Calculated properties

## C20H8Cl2Mn2O8S2 (P-1, no. 2)
HSE06 results
calculated band-gap energy: 3.19 eV

## Mg4Hg2STe5 (P3m1, no. 156)
rSCAN results
density of electronic states g(E) within roughly 0.4 eV on either side of the Fermi level: 0.264 states/eV per atom

## Cd2Zn2S3Te (R3m)
Stillinger-Weber (force field) results
bulk modulus K: 84 GPa

## stannite CZGSe (I-42m, no. 121), (100) plane strained biaxially by -1%
PBEsol results
energy difference ΔE with respect to the unstrained lattice: 1.065 meV/atom
average of the two in-plane principal stresses (tension taken as positive): -0.812 GPa

## C6H4BrNO2 (P1, no. 1), at 2 GPa
GLLB-SC results
calculated direct band gap: 4.477 eV

## NbPt2Ni (I4/mmm, no. 139)
PET-OMat-S (machine-learned potential) results
elastic stiffness constant C44: 116.2 GPa
Poisson's ratio from the Hill-averaged bulk and shear moduli: 0.321
isotropic aggregate V_P: 4.860 km/s
transverse elastic wave velocity in the polycrystal: 2.494 km/s
Debye temperature (elastic): 338.4 K

## LaBi2 (P4/nmm, no. 129)
r2SCAN results
density of electronic states g(E) within roughly 0.2 eV on either side of the Fermi level: 0.764 states/eV per atom

## HfTi3C2N2 (Pmmm, no. 47), (001) plane strained biaxially by -1%
GFN1-xTB (tight binding) results
mean atomic volume: 9.9 Å^3/atom

## CaGe4O9 (C2, no. 5), (010) plane strained biaxially by -0.5%
MACE-MPA-0 (machine-learned potential) results
energy difference ΔE with respect to the unstrained lattice: 0.415 meV/atom
average of the two in-plane principal stresses (tension taken as positive): -1.058 GPa

## Sr3Ta2TiO9 (P-3m1), -2.4% uniaxial strain along [11-20]
mBEEF results
calculated band-gap energy: 0.00 eV

## Sc4Pd4SnPb (P4/mnc)
MACE-MPA-0 (machine-learned potential) results
E_form: -0.83 eV per atom

## NaPbSeF (P4/nmm, no. 129)
PBEsol results
D_calc: 6.481 g/cm³
nearest-neighbor distance averaged over all atoms: 2.692 Å
lattice parameter along the a axis: 4.204 Å
unit-cell edge length c: 9.514 Å
average nearest-neighbor distance at the 8-coordinate Na site: 2.909 Å

## Ca2Zn4AlSn3 (C222, no. 21)
r2SCAN results
E_form: -0.30 eV per atom

## C4H6 (C2/m, no. 12), (001) plane strained biaxially by -2.25%
r2SCAN+D3(BJ) results
remark: doubtful
lattice parameter along the a axis: 7.151 Å
cell length b: 6.055 Å
unit-cell edge length c: 4.024 Å
experiment: C4H6 (C2/m): a = 7.159, b = 6.455, c = 4.078 Å (5 K, high-resolution neutron powder diffraction, on the paper's own axes)

## LiFeI4 (P2/m), spins alternating (001) planes
HSE03 results
remark: doubtful: a label or description may not fit the structure that was computed
calculated band-gap energy: 0.82 eV

## C16H48Ge4Al2P2 (P-1, no. 2)
HSE06+D3 results
calculated direct band gap: 5.096 eV

## TiSi2O6 (C2), +3.6% shear strain between [001] and [010]
LDA results
remark: doubtful
electron effective mass: 6.00 m_0

## fcc gold, under uniaxial strain of +2.4% in the [110] direction, other dimensions fixed
MS1 results
density of electronic states g(E) within roughly 0.2 eV on either side of the Fermi level: 0.285 states/eV per atom
average electron speed at the Fermi level: 13.42 10⁵ m/s

## SmB5C (P4mm, no. 99)
SevenNet-l3i5 (machine-learned potential) results
mean atomic volume: 9.7 Å^3/atom

## Mg2HgZnTe4 (P3m1, no. 156)
SevenNet-0 (machine-learned potential) results
frequency of the lowest Γ-point optical mode (negative values denote imaginary frequencies): 22.60 cm-1

## HoSCl (Pmmn, no. 59), under uniaxial strain of +1.5% in the [001] direction, other dimensions fixed
HSE06+D3(BJ) results
magnetization M: 1.33 μ_B/atom

## C11H6ClO3P (P-1, no. 2)
TASK results
calculated direct band gap: 3.091 eV

## magnesium boron nitride (P4/mmm, no. 123), under uniaxial strain of +1.5% in the [001] direction, other dimensions fixed
r2SCAN results
calculated band-gap energy: 0.76 eV

## CsHgBr3 (Pm-3m)
optB88-vdW results
density of electronic states g(E) within roughly 0.2 eV on either side of the Fermi level: 0.170 states/eV per atom